Simulation summary

Task: estimate the DD-RSH-CAM result for Cs2MgBr2Cl2 (I4/mmm).
Answer: calculated band gap 7.34 eV

Q: What does rev-vdW-DF2 give for Sn2As2Se5 (No. 164) (P-3m1 chemical order, 0% hetero-pairs)?
A: The calculated band gap is 0.00 eV.

Experimentally, HfO2 (monoclinic, P21/c) has a band gap of 5.7 eV.
Task: estimate the optB88-vdW result for OII-hafnium oxide.
Answer: calculated band gap 3.43 eV

Q: What does GGA-PBEsol give for HfMnAu6 (No. 12) (+3.6% [010] uniaxial strain)?
A: The calculated band gap is 0.00 eV.

Task: estimate the r²SCAN result for In3S4 (C2/m).
Answer: calculated band gap 0.00 eV

Q: What does r²SCAN give for Ga3Al5N8 (No. 6) (Pm chemical order, 58% hetero-pairs)?
A: The calculated band gap is 3.86 eV.

Q: What does GW (G0W0 from PBE) give for C8H26Al2N4 (No. 2)?
A: The calculated band gap is 5.98 eV.

Experiment gives unstrained PbS (Fm-3m) a band gap of 0.41 eV (bulk).
Task: estimate the HSE06 result for PbS (lead sulfide) (No. 186) (+2% biaxial (0001) strain at constant perpendicular cell length).
Answer: calculated band gap 0.77 eV

Task: estimate the HLE16 result for BaSr3Ca4Bi4S2 (Amm2).
Answer: calculated band gap 1.28 eV

Task: estimate the HSE06 result for Ti2W2CoPt3Si8 (No. 12).
Answer: calculated band gap 0.00 eV

Q: What does r²SCAN give for Mg2Cu3SbO6 (R-3c) (-0.8% biaxial strain in the (10-10) plane)?
A: The calculated band gap is 1.48 eV.

Q: What does r²SCAN give for CaCoNiSi2 (I-4m2) (on the lattice of CaCoNiGe2)?
A: The calculated band gap is 0.00 eV.

Q: What does GGA-PBEsol give for MnNbRh2 (No. 123)?
A: The calculated band gap is 0.00 eV.

Q: What does BEEF-vdW give for Ta2W3Ge (No. 65)?
A: The calculated band gap is 0.00 eV.

Q: What does GGA-PBEsol give for In2Al2SeS3 (No. 12) (C2/m chemical order, 60% hetero-pairs)?
A: The calculated band gap is 0.00 eV.

Task: estimate the HISS+SOC result for InGe2Te3 (No. 71).
Answer: calculated band gap 0.00 eV

Q: What does PBE0 give for In4Al2NAs5 (P3m1) (-2% biaxial strain in the (0001) plane) (remark: doubtful: the run may have ended in a false, metastable or unconverged electronic or spin state)?
A: The calculated band gap is 0.58 eV.

Task: estimate the HSE06 result for YAlB2O6 (No. 148).
Answer: calculated band gap 7.43 eV

Experiment gives unstrained InSe (R3m) a band gap of 1.35 eV (at an unstated temperature, from exciton peaks in transmission).
Q: What does r²SCAN+D3(BJ) give for γ-indium monoselenide (No. 160) ([1-100] axis strained by +2%, remaining dimensions unchanged)?
A: The calculated band gap is 0.66 eV.

Task: estimate the HSE12 result for Mg3Cd4Se7 (No. 160).
Answer: calculated band gap 2.19 eV

Task: estimate the LDA result for AlGaN2 (No. 166).
Answer: calculated band gap 2.25 eV

Q: What does HSE06@PBE give for ZrGe3O8 (No. 12)?
A: The calculated band gap is 3.78 eV.

Task: estimate the rVV10 result for C22H12N2O2S (No. 2) (at 3 GPa).
Answer: calculated band gap 0.64 eV

Task: estimate the HSE06 result for CdInBiTe (R3m) (on the lattice of CdInSbTe).
Answer: calculated band gap 0.00 eV